At the r²SCAN level, Ba2Rh2Zn (R-3m) (-0.8% biaxial strain in the (0001) plane) shows a density of states N(E) averaged over approximately E<sub>F</sub> ± 0.2 eV of 0.623 states/eV per atom and a half-trace of the in-plane stress tensor (compression negative) of -1.115 GPa. According to vdW-DF, orthorhombic NbWAl (Fmm2, No. 42) has a density of states N(E) averaged over approximately E<sub>F</sub> ± 0.2 eV of 0.481 states/eV per atom. At the GGA-PBEsol level, tetragonal Os<sub>6</sub>AlSi (P4/mmm, No. 123) shows a density of states N(E) averaged over approximately E<sub>F</sub> ± 0.2 eV of 1.446 states/eV per atom. According to LDA, trigonal TlGeP (P3m1, No. 156) has a density of states N(E) averaged over approximately E<sub>F</sub> ± 0.2 eV of 0.040 states/eV per atom, a Voigt–Reuss–Hill shear modulus of 33.00 GPa, a VRH-averaged elastic modulus E of 83.64 GPa, an elastic modulus C<sub>11</sub> of 105.9 GPa, an elastic modulus C<sub>12</sub> of 36.23 GPa and an elastic modulus C<sub>13</sub> of 31.57 GPa. According to r²SCAN+D4, cubic Zn<sub>2</sub>Si (Fm-3m, No. 225) (+2% isotropic strain within the (001) plane) has a density of states N(E) averaged over approximately E<sub>F</sub> ± 0.2 eV of 0.192 states/eV per atom, an average v<sub>F</sub> of 10.00 10⁵ m/s, an E<sub>strain</sub> of 3.811 meV atom⁻¹ and a half-trace of the in-plane stress tensor (compression negative) of 1.709 GPa. At the GGA-PBEsol level, Ta4NbW (C2/m) (+1.6% biaxial strain in the (010) plane, other dimensions held) shows a density of states N(E) averaged over approximately E<sub>F</sub> ± 0.2 eV of 1.177 states/eV per atom, an E<sub>strain</sub> of 12.74 meV atom⁻¹ and a half-trace of the in-plane stress tensor (compression negative) of 7.130 GPa. According to GAM, orthorhombic Co<sub>4</sub>AlIn<sub>2</sub>Ge (Pmmm, No. 47) (+3% isotropic strain within the (001) plane) has a density of states N(E) averaged over approximately E<sub>F</sub> ± 0.2 eV of 0.787 states/eV per atom, an electron spin polarization in an energy window around E<sub>F</sub> of -33.94 %, a largest local spin magnetic moment μ<sub>spin</sub> of 0.822 μB, an E<sub>strain</sub> of 21.04 meV atom⁻¹ and a half-trace of the in-plane stress tensor (compression negative) of 7.833 GPa. According to r²SCAN, hexagonal LaPt<sub>5</sub> (P6/mmm, No. 191) has a density of states N(E) averaged over approximately E<sub>F</sub> ± 0.2 eV of 0.606 states/eV per atom. According to MS-PBEl, trigonal Nb<sub>3</sub>W<sub>2</sub>Mo<sub>4</sub> (P-3m1, No. 164) (remark: doubtful) has a density of states N(E) averaged over approximately E<sub>F</sub> ± 0.2 eV of 0.542 states/eV per atom. At the PBEsol+SOC level, WHfZrO6 (P312) shows a density of states N(E) averaged over approximately E<sub>F</sub> ± 0.2 eV of 0.743 states/eV per atom. At the LDA level, rhombohedral Ta<sub>2</sub>CoAl<sub>3</sub> (R-3m, No. 166) (+1% uniaxial deformation along [11-20]) shows a density of states N(E) averaged over approximately E<sub>F</sub> ± 0.2 eV of 0.769 states/eV per atom, an E<sub>strain</sub> of 1.218 meV atom⁻¹ and a uniaxial stress σ (positive in tension) of 2.782 GPa. At the r²SCAN level, orthorhombic TiTaRe<sub>2</sub> (Pmmm, No. 47) shows a density of states N(E) averaged over approximately E<sub>F</sub> ± 0.2 eV of 0.486 states/eV per atom, an average v<sub>F</sub> of 6.065 10⁵ m/s, a Drude ħω_p (rms average over x, y and z) of 6.262 eV and a ⟨ρλ⟩ (orientational average) of 10.01 10⁻¹⁶ Ω m². At the r²SCAN level, tetragonal Co<sub>3</sub>TlAl<sub>2</sub> (P4/mmm, No. 123) shows a density of states N(E) averaged over approximately E<sub>F</sub> ± 0.2 eV of 0.466 states/eV per atom. According to OFR2, rhombohedral La<sub>2</sub>NiSn (R3m, No. 160) has a density of states N(E) averaged over approximately E<sub>F</sub> ± 0.2 eV of 0.526 states/eV per atom and an average v<sub>F</sub> of 3.420 10⁵ m/s. According to LDA, cubic YScIrNi (F-43m, No. 216) has a density of states N(E) averaged over approximately E<sub>F</sub> ± 0.2 eV of 0.525 states/eV per atom and an average v<sub>F</sub> of 5.891 10⁵ m/s. According to r²SCAN, tetragonal SrLa<sub>2</sub>Au (P4mm, No. 99) has a density of states N(E) averaged over approximately E<sub>F</sub> ± 0.2 eV of 1.190 states/eV per atom, a Drude ħω_p (rms average over x, y and z) of 2.969 eV, a Drude plasma frequency for light polarized in the basal plane of 3.197 eV, a bare c-axis plasma frequency ω<sub>p</sub>,c of 2.451 eV, a ⟨ρλ⟩ (orientational average) of 18.71 10⁻¹⁶ Ω m² and a ρλ figure of merit for basal-plane transport of 16.49 10⁻¹⁶ Ω m². According to LDA, D019 WCo3 (P63/mmc) (-1% biaxial strain in the (0001) plane) has a density of states N(E) averaged over approximately E<sub>F</sub> ± 0.2 eV of 0.959 states/eV per atom, an electron spin polarization in an energy window around E<sub>F</sub> of -1.28 % and a largest local spin magnetic moment μ<sub>spin</sub> of 0.202 μB. At the WC level, monoclinic Ta<sub>2</sub>VCo<sub>2</sub>Ru (C2/m, No. 12) shows a density of states N(E) averaged over approximately E<sub>F</sub> ± 0.2 eV of 1.052 states/eV per atom. At the GGA-PBEsol level, tetragonal RhCo<sub>3</sub>Al<sub>4</sub> (P4/mmm, No. 123) shows a density of states N(E) averaged over approximately E<sub>F</sub> ± 0.2 eV of 0.483 states/eV per atom, a Voigt–Reuss–Hill shear modulus of 115.3 GPa, a VRH-averaged elastic modulus E of 289.7 GPa, an elastic modulus C<sub>11</sub> of 303.5 GPa, an elastic modulus C<sub>12</sub> of 155.2 GPa and an elastic modulus C<sub>13</sub> of 134.4 GPa. At the LDA level, AgVGe (P4/nmm) shows a density of states N(E) averaged over approximately E<sub>F</sub> ± 0.2 eV of 0.888 states/eV per atom. According to HSE, Sb2CrO2S3 (I4/mmm) has a density of states N(E) averaged over approximately E<sub>F</sub> ± 0.2 eV of 0.256 states/eV per atom, an electron spin polarization in an energy window around E<sub>F</sub> of 25.87 % and a largest local spin magnetic moment μ<sub>spin</sub> of 3.011 μB. Experimentally, VPt3 (phase not stated) has an ordered moment of 1 μB (for V, 1.7 K, atomically ordered). According to LDA+SOC, D022 VPt<sub>3</sub> has a density of states N(E) averaged over approximately E<sub>F</sub> ± 0.2 eV of 1.022 states/eV per atom, a largest local spin magnetic moment μ<sub>spin</sub> of 0.269 μB and a magnitude of the largest atomic orbital magnetic moment of 0.037 μB. Measurements on unstrained Fe3Ga (Fm-3m) find an ordered moment of 1.7 μB (for Fe). At the LDA level, D03 Fe<sub>3</sub>Ga (+6.75% [001]/[110] shear strain) shows a density of states N(E) averaged over approximately E<sub>F</sub> ± 0.2 eV of 0.970 states/eV per atom, an average v<sub>F</sub> of 2.211 10⁵ m/s, an electron spin polarization in an energy window around E<sub>F</sub> of -42.75 % and a largest local spin magnetic moment μ<sub>spin</sub> of 2.400 μB. At the HISS level, orthorhombic TaW<sub>2</sub>MoP<sub>4</sub> (Pmm2, No. 25) shows a density of states N(E) averaged over approximately E<sub>F</sub> ± 0.2 eV of 0.360 states/eV per atom. At the WC level, trigonal RuAl<sub>5</sub> (P-3m1, No. 164) shows a density of states N(E) averaged over approximately E<sub>F</sub> ± 0.2 eV of 0.461 states/eV per atom. According to LDA, orthorhombic BaCdAg<sub>2</sub>Zn (F222, No. 22) has a density of states N(E) averaged over approximately E<sub>F</sub> ± 0.2 eV of 0.491 states/eV per atom. According to rev-vdW-DF2, hexagonal Mo<sub>2</sub>BSi (P6<sub>3</sub>/mmc, No. 194) (at the lattice parameters of Mo<sub>2</sub>BGe) has a density of states N(E) averaged over approximately E<sub>F</sub> ± 0.2 eV of 0.539 states/eV per atom. According to HSE, tetragonal VRhZn (P4/nmm, No. 129) (remark: doubtful: the average over energy may be far from the value at the Fermi level itself, and can even change the other way) has a density of states N(E) averaged over approximately E<sub>F</sub> ± 0.2 eV of 0.305 states/eV per atom. According to rev-vdW-DF2, rhombohedral VRuCoSi<sub>3</sub> (R3m, No. 160) (at 6 GPa) has a density of states N(E) averaged over approximately E<sub>F</sub> ± 0.2 eV of 0.700 states/eV per atom. According to r²SCAN-L, HfTi3CN3 (Pm-3m) has a density of states N(E) averaged over approximately E<sub>F</sub> ± 0.2 eV of 0.368 states/eV per atom. At the GGA-PBEsol level, hexagonal ZrO (P-62m) (+1.6% uniaxial strain along [1-100]) shows a density of states N(E) averaged over approximately E<sub>F</sub> ± 0.2 eV of 0.063 states/eV per atom, an E<sub>strain</sub> of 2.894 meV atom⁻¹ and a uniaxial stress σ (positive in tension) of 4.326 GPa. According to mBEEF, cubic ScNi<sub>4</sub>Cu (F-43m, No. 216) has a density of states N(E) averaged over approximately E<sub>F</sub> ± 0.2 eV of 0.938 states/eV per atom.